Simulation summary

Y2PtCu in Amm2, no. 38, on the lattice of La2PtCu by HISS → density of states within about 0.2 eV of the Fermi energy 0.565 states/eV per atom, mean magnitude of the group velocity on the Fermi surface 4.230 10⁵ m/s
WVGe2Si2 in Cm by BEEF-vdW → density of states within about 0.2 eV of the Fermi energy 0.357 states/eV per atom
LaNiZnGe in R3m, no. 160 by HSE06 → density of states within about 0.2 eV of the Fermi energy 0.473 states/eV per atom, mean magnitude of the group velocity on the Fermi surface 5.104 10⁵ m/s
HfPt2Ga in P63/mmc, no. 194, -0.75% biaxial strain in the (11-20) plane by PBEsol → density of states within about 0.2 eV of the Fermi energy 0.424 states/eV per atom, strain energy E_s 1.884 meV/atom, mean in-plane normal stress in the tension-positive convention -2.443 GPa
Na2PdO2 in R-3m, no. 166 by vdW-DF-cx → density of states within about 0.2 eV of the Fermi energy 0.584 states/eV per atom
CeAu2Si2 in I4/mmm, no. 139 by HSE06 → density of states within about 0.2 eV of the Fermi energy 0.786 states/eV per atom, spin polarisation near the Fermi level 73.31 %, maximum site-projected spin moment 0.946 μB; vs lab value: ordered moment 1.29 μB (for Ce, 5 K, ordered moment of the A-type antiferromagnet)
TiSTe in P-3m1, no. 164, -3% biaxial strain in the (0001) plane by r²SCAN → density of states within about 0.2 eV of the Fermi energy 0.435 states/eV per atom
Ti2Ir3Ga in P4/mmm, no. 123 by LDA → density of states within about 0.2 eV of the Fermi energy 1.075 states/eV per atom
TaW2Mo in C2/m by WC → density of states within about 0.2 eV of the Fermi energy 0.373 states/eV per atom, mean magnitude of the group velocity on the Fermi surface 7.579 10⁵ m/s
BiIn2SbTe6 in Cm, no. 8, +4.5% shear strain between [100] and [010] by r2SCAN+D3(BJ)+SOC (remark: doubtful: the k-mesh, or the interpolation on it, may be too coarse) → density of states within about 0.2 eV of the Fermi energy 0.087 states/eV per atom
Tl2At3 in I41/amd, no. 141 by r²SCAN (remark: doubtful: the k-mesh, or the interpolation on it, may be too coarse) → density of states within about 0.2 eV of the Fermi energy 0.121 states/eV per atom
MgNbNi2 in P4/mmm, no. 123 by AM05 (remark: doubtful) → density of states within about 0.2 eV of the Fermi energy 0.619 states/eV per atom, mean magnitude of the group velocity on the Fermi surface 3.780 10⁵ m/s
ZrSnS3Te in P3m1 by LDA → density of states within about 0.2 eV of the Fermi energy 0.360 states/eV per atom
Sc3GaC in P63/mmc, no. 194, on the lattice of Sc3GaO by r2SCAN+D3(BJ) (remark: doubtful) → density of states within about 0.2 eV of the Fermi energy 0.318 states/eV per atom
HfRe in Pm-3m, no. 221, on the lattice of TiRe by PBEsol → density of states within about 0.2 eV of the Fermi energy 0.514 states/eV per atom, mean magnitude of the group velocity on the Fermi surface 9.436 10⁵ m/s, free-carrier plasma energy averaged over all directions 9.293 eV, directionally averaged resistivity–mean free path product 5.645 10⁻¹⁶ Ω m²
NiAu2CuSn2 in Immm, at 4 GPa by HSE06 → density of states within about 0.2 eV of the Fermi energy 0.302 states/eV per atom
TiSn in P63/mmc, no. 194 by MS2 → density of states within about 0.2 eV of the Fermi energy 0.527 states/eV per atom, mean magnitude of the group velocity on the Fermi surface 3.261 10⁵ m/s
Fe6SiGe2 in P-62m by HSE06 → density of states within about 0.2 eV of the Fermi energy 0.351 states/eV per atom, spin polarisation near the Fermi level -30.81 %, maximum site-projected spin moment 3.135 μB
LaTaNbAu2 in I-4m2, no. 119 by HSE06 → density of states within about 0.2 eV of the Fermi energy 0.954 states/eV per atom
Ba2MgInZn2Ga4 in C222, no. 21, -1% biaxial strain in the (001) plane by TASK (remark: doubtful) → density of states within about 0.2 eV of the Fermi energy 0.359 states/eV per atom
Zr2Fe2Al in Immm, no. 71 by HSE12 → density of states within about 0.2 eV of the Fermi energy 0.398 states/eV per atom, G_H 54.55 GPa, isotropic Young's modulus in the Voigt–Reuss–Hill (VRH) scheme 147.0 GPa, Voigt-Reuss-Hill Poisson ratio ν_VRH 0.347, polycrystalline P-wave velocity 5.896 km s⁻¹, transverse sound velocity v_t of the polycrystalline aggregate 2.854 km s⁻¹
famatinite Cu3SbS4 in I-42m, -1% uniaxial strain along [100] by r²SCAN → density of states within about 0.2 eV of the Fermi energy 0.145 states/eV per atom, strain energy E_s 0.303 meV/atom, uniaxial tensile stress (negative in compression) -0.521 GPa
Hf2Mo in Cmcm, no. 63, +2% uniaxial strain along [010] by r²SCAN → density of states within about 0.2 eV of the Fermi energy 1.113 states/eV per atom
Sr2ScAlO6 in Fm-3m, no. 225 by SCAN → density of states within about 0.2 eV of the Fermi energy 0.762 states/eV per atom
Ta5TiC3 in P3m1, no. 156 by r2SCAN+D3(BJ)-ATM → density of states within about 0.2 eV of the Fermi energy 0.414 states/eV per atom
Ca3CuAl3Si2 in P-62m, no. 189 by HSE06 → density of states within about 0.2 eV of the Fermi energy 0.181 states/eV per atom
Pd3Cd in Pmm2, no. 25 by r²SCAN → density of states within about 0.2 eV of the Fermi energy 0.707 states/eV per atom, mean magnitude of the group velocity on the Fermi surface 3.569 10⁵ m/s
HfTaN in Cmmm, on the lattice of HfZrN by PBEsol → density of states within about 0.2 eV of the Fermi energy 0.537 states/eV per atom, free-carrier plasma energy averaged over all directions 4.486 eV, directionally averaged resistivity–mean free path product 11.97 10⁻¹⁶ Ω m²
PrYO2 in R-3m, no. 166 by PBEsol → density of states within about 0.2 eV of the Fermi energy 1.666 states/eV per atom, mean magnitude of the group velocity on the Fermi surface 0.696 10⁵ m/s, spin polarisation near the Fermi level 89.19 %, maximum site-projected spin moment 1.845 μB
Sn2Si2CGe3 in Amm2, no. 38, at 4 GPa by PBEsol → density of states within about 0.2 eV of the Fermi energy 0.171 states/eV per atom
PtCo3 in Pm-3m by r²SCAN → density of states within about 0.2 eV of the Fermi energy 0.681 states/eV per atom, mean magnitude of the group velocity on the Fermi surface 4.158 10⁵ m/s, spin polarisation near the Fermi level -73.69 %, maximum site-projected spin moment 2.080 μB
In3BAsSb3 in R3m, no. 160 by AM05 → density of states within about 0.2 eV of the Fermi energy 0.083 states/eV per atom